Calculated properties

uranium(VI) oxide in C222_1, No. 20, non-spin-polarized; r2SCAN meta-GGA; atomic volume 15.1 Å3/atom; vs experimental value: UO3 (Pm-3m): volume 17.82 Å³/atom (diffraction)
ThRu4P12 in Im-3; r2SCAN meta-GGA; net magnetization 0.00 μB/atom